DFT results

PBEsol run on rhombohedral Zr₂Ti₂CN₃ (space group #160) finished: calculated energy gap = 0.00 eV
PET-OMAD-S (machine-learned potential) run on trigonal InGaAsSb (space group #156) finished: bulk modulus K = 51 GPa
r2SCAN run on monoclinic SrScC₄ (space group #12) (remark: doubtful: it includes the strain energy of another functional's geometry) finished: E_form = -0.22 eV atom⁻¹
CHGNet 0.3.0+D3(BJ) (machine-learned potential) run on tetragonal Cd₂SeS (space group #115) (remark: without LO-TO splitting) finished: ω_max(Γ) = 223 cm⁻¹
HSE06@PBE run on orthorhombic KBiHf₂O₆ (space group #25), -1.5% uniaxial strain along [010] finished: calculated E_g (direct) = 4.977 eV
PBE run on WVO4 (space group Pmn21), +1.5% biaxial strain in the (010) plane finished: magnetization M = 0.30 Bohr magnetons per atom
PBE+D3(BJ) run on monoclinic HfSnTe₃S (space group #6), +3% shear strain between [010] and [100] finished: E(ε) − E(0) = 0.615 meV/atom, shear component of the stress tensor = 0.229 GPa
r2SCAN run on orthorhombic CsAu₂Cl₃ (space group #63) finished: E_form = -0.83 eV atom⁻¹
PBE run on trigonal IrCu₂ (space group #164), -4.5% biaxial strain in the (0001) plane (remark: doubtful) finished: min. Cu–1NN distance = 2.544 Å
PBEsol run on FeSb (space group Cmcm), -0.8% biaxial strain in the (001) plane finished: calculated energy gap = 0.00 eV
PBEsol run on cotunnite-type PbBr2 (space group Pnma) finished: ρ_calc = 6.841 g/cm³, nearest-neighbor distance averaged over all atoms = 2.975 Å, unit cell dimension a = 7.943 Å, length of lattice vector b = 4.676 Å, cell parameter along the c axis = 9.593 Å, mean first-shell distance ⟨R⟩ for the Br site = 3.106 Å; vs observed: density = 6.63 g/cm³ (orthorhombic), a = 8.068, b = 4.767, c = 9.466 Å (on the paper's own axes)
PBEsol run on orthorhombic Na₂Ge₂Se₅ (space group #63), -0.8% uniaxial strain along [010] finished: atomic volume = 27.1 Å3/atom; vs observed: unstrained Na2Ge2Se5 (Cmcm): volume = 27.66 Å³/atom (diffraction)
rev-vdW-DF2 run on orthorhombic In₂B₂N₃P (space group #25) finished: E_form = 0.63 eV atom⁻¹
SCAN run on 2H-SiC (space group P63mc), +0.75% shear strain between [1-100] and [0001] finished: CBM effective mass = 0.35 m_0; vs observed: unstrained SiC (alpha, wurtzite, P63mc): electron mass = 0.6 m_e (300 K)
PBE run on WMoO₆, freestanding sheet, +1.5% uniaxial strain along a shortest lattice vector finished: in-plane transverse strain = -0.360 %
PBE+U run on orthorhombic Tl₂CoVF₇ (space group #74) finished: magnetization M = 0.46 Bohr magnetons per atom
PBE+D3(BJ) run on trigonal W₂S₃Se (space group #156) finished: atomic volume = 18.0 Å3/atom
EAM (force field) run on rhombohedral Zr₂FePd₃ (space group #166) finished: lowest Γ-point phonon frequency excluding acoustic modes (imaginary reported as negative) = 48.82 cm⁻¹
r2SCAN run on orthorhombic TaNb₄CN₄ (space group #38), +0.75% shear strain between [010] and [100] finished: nearest-neighbor distance averaged over all atoms = 2.221 Å, min. Ta–1NN distance = 2.195 Å, longest Ta bond length in the first coordination shell = 2.236 Å
PBE run on hexagonal MnRu₃B₂C₂ (space group #187) finished: D(E) averaged from about 0.2 eV below to about 0.2 eV above E_F = 0.725 states/eV per atom
PW91 run on trigonal NbSi₇C₈ (space group #156) finished: D(E) averaged from about 0.4 eV below to about 0.4 eV above E_F = 0.129 states/eV per atom
PBE run on rhombohedral MgSiN₂ (magnesium silicon nitride) (space group #166) finished: total (electronic + ionic) dielectric constant = 16.4; vs observed: MgSiN2 (Pna21): static permittivity = 9.5 (powder)
PET-OMAD-S (machine-learned potential) run on NiSi2 (space group Fm-3m), -4.5% uniaxial strain along [001] finished: E(ε) − E(0) = 10.81 meV/atom, uniaxial tensile stress (negative in compression) = -5.871 GPa
LDA run on cubic In₄Se₃S (space group #221), -1.5% uniaxial strain along [111] finished: lowest Γ-point phonon frequency excluding acoustic modes (imaginary reported as negative) = 36.92 cm⁻¹
PBEsol run on rhombohedral HfNb₄C₂N₃ (space group #160), -0.8% biaxial strain in the (0001) plane finished: unit cell dimension a = 3.108 Å, cell parameter along the c axis = 38.78 Å, ρ_calc = 9.464 g/cm³, nearest-neighbor distance averaged over all atoms = 2.193 Å, min. N–1NN distance = 2.179 Å, longest N bond length in the first coordination shell = 2.251 Å
HSE06@PBE run on Mo2Se3Te (space group P3m1) finished: calculated energy gap = 1.12 eV; vs observed: Mo2Se3Te (alloy, P63/mmc): optical gap = 1.42 eV (1 layer, photoluminescence peak)
PBEsol run on Rb4PtPdC4 (space group P-3m1) finished: E_form = 0.02 eV atom⁻¹
PBEsol run on hexagonal ScZn₃ (space group #194) finished: unit cell dimension a = 5.806 Å, cell parameter along the c axis = 4.315 Å, ρ_calc = 6.357 g/cm³, nearest-neighbor distance averaged over all atoms = 2.707 Å
r2SCAN run on tetragonal HfTiO₄ (hafnium titanate) (space group #115), on the lattice of HfZrO4 finished: lowest Γ-point phonon frequency excluding acoustic modes (imaginary reported as negative) = -174.1 cm⁻¹
r2SCAN run on orthorhombic Sn (tin) (space group #74), -4.5% biaxial strain in the (001) plane finished: D(E) averaged from about 0.2 eV below to about 0.2 eV above E_F = 0.400 states/eV per atom, average v_F = 13.27 10⁵ m/s, half-trace of the in-plane stress tensor (compression negative) = -5.520 GPa
PET-MAD-S 1.6 (machine-learned potential) run on alpha-NaVO3 (space group C2/c), -1% biaxial strain in the (001) plane finished: E(ε) − E(0) = 0.475 meV/atom, half-trace of the in-plane stress tensor (compression negative) = -0.599 GPa
MACE-MPA-0 (machine-learned potential) run on tetragonal VZrC₂ (space group #123) finished: isotropic shear modulus μ (Hill approximation) = 151.6 GPa, Young's modulus E in the Hill approximation = 376.9 GPa, C11 = 430.9 GPa, C12 = 190.7 GPa, C13 = 100.6 GPa, C33 = 552.9 GPa